## trigonal Zn3In2S6 [P3m1, trigonal], (0001)-plane biaxial strain: +1.2%
HSE06@PBE results
calculated smallest valence-to-conduction band gap at the same k-point: 1.195 eV
measured: unstrained Zn3In2S6 (P3m1): band gap = 2.8 eV (optical absorption)

## rhombohedral ordered ScGa0.5Al0.5O3 [R3, rhombohedral]
DFT-LDA results
calculated smallest valence-to-conduction band gap at the same k-point: 4.874 eV

## orthorhombic ordered Mg0.25Hg0.5Zn0.25S [Pmm2, orthorhombic]
DFT-LDA results
calculated smallest valence-to-conduction band gap at the same k-point: 0.484 eV

## rhombohedral Ga2ScAlO6 [R-3, rhombohedral]
WC results
calculated smallest valence-to-conduction band gap at the same k-point: 3.797 eV

## wurtzite GaAs [P63mc]
HSE06 hybrid DFT results
calculated smallest valence-to-conduction band gap at the same k-point: 1.451 eV
measured: GaAs (F-43m): band gap = 1.43 eV (bulk)

## trigonal HfSi5C6 [P3m1, trigonal]
HSE03 results
calculated smallest valence-to-conduction band gap at the same k-point: 1.868 eV

## hexagonal ordered W0.5Mo0.5S2 [P-6m2, hexagonal], (0001)-plane biaxial strain: -2%
GFN1-xTB (tight binding) results
remark: doubtful: it relaxed to a cell whose proportions differ from the given one's by over 8%
calculated smallest valence-to-conduction band gap at the same k-point: 1.384 eV
measured: unstrained W0.5Mo0.5S2 (alloy, 2H, P63/mmc): smallest direct gap = 1.94 eV (80 K, reflectance spectroscopy)

## hexagonal NaNbS2 [P63/mmc, hexagonal], -2.25% biaxial strain parallel to (0001), zero out-of-plane strain
HSE06@PBE results
calculated smallest valence-to-conduction band gap at the same k-point: 1.937 eV

## NaCl-type LiH, (001)-plane biaxial strain: +2%
HSE06@PBE results
calculated smallest valence-to-conduction band gap at the same k-point: 3.946 eV

## rhombohedral ScGaAl2O6 [R3, rhombohedral], (0001)-plane biaxial strain: +1.5%
HSEsol results
calculated smallest valence-to-conduction band gap at the same k-point: 5.530 eV

## MgZnO2 [Cm], at 6 GPa
WC results
calculated smallest valence-to-conduction band gap at the same k-point: 2.003 eV
measured: MgZnO2 (alloy, P63mc): band gap = 4.5 eV (film)

## H4MgO2BrCl [Cm]
HSE06 hybrid DFT results
calculated smallest valence-to-conduction band gap at the same k-point: 5.736 eV

## orthorhombic ordered PbHf0.5Ti0.5O3 [Pmm2, orthorhombic], uniaxially strained by +0.75% along [010]
DFT (PBE) results
calculated smallest valence-to-conduction band gap at the same k-point: 2.388 eV

## trigonal Ga2AlBN4 [P3m1, trigonal]
DFT (PBEsol) results
calculated smallest valence-to-conduction band gap at the same k-point: 3.003 eV

## trigonal ordered Sn0.5Ge0.5S2 [P-3m1, trigonal], cell parameters taken from SnGeSe4
HSE06 hybrid DFT results
calculated smallest valence-to-conduction band gap at the same k-point: 1.570 eV

## anatase TiO2 [I41/amd, tetragonal], uniaxially strained by +1% along [110]
DFT (PBEsol) results
calculated smallest valence-to-conduction band gap at the same k-point: 2.440 eV
measured: unstrained TiO2 (anatase, I41/amd): smallest direct gap = 3.5 eV

## rock-salt RbCl [Fm-3m]
GW (G0W0@PBE) results
calculated smallest valence-to-conduction band gap at the same k-point: 7.764 eV
measured: band gap = 8.2 eV (NaCl type)

## BaTiO3 [Amm2]
WC results
calculated smallest valence-to-conduction band gap at the same k-point: 2.758 eV
measured: BaTiO3 (tetragonal, P4mm): smallest direct gap = 3.05 eV (single crystal, 298 K, from k^2 extrapolation, optical absorption edge)

## SnGe3Si2N8 [Pm]
mBJ results
calculated smallest valence-to-conduction band gap at the same k-point: 3.271 eV

## zinc-blende GeC [F-43m, cubic], -2.25% biaxial strain parallel to (110), zero out-of-plane strain
WC results
calculated smallest valence-to-conduction band gap at the same k-point: 4.211 eV

## cubic CdTe, uniaxially strained by +0.5% along [111]
HSE06 hybrid DFT results
calculated smallest valence-to-conduction band gap at the same k-point: 1.388 eV
measured: unstrained CdTe (F-43m): band gap = 1.44 eV (298 K)

## trigonal ordered CdS0.375Te0.625 [P3m1, trigonal]
DFT (PBEsol) results
remark: doubtful: the gap is so narrow that the bands may be crossed or inverted
calculated smallest valence-to-conduction band gap at the same k-point: 0.038 eV

## trigonal Al3PAs2 [P3m1, trigonal]
PBE0 results
calculated smallest valence-to-conduction band gap at the same k-point: 3.540 eV

## monoclinic ordered SnS1.5Se0.5 [P21/m, monoclinic], (001)-plane biaxial strain: -2.25%
PBE0@PBE results
calculated smallest valence-to-conduction band gap at the same k-point: 2.169 eV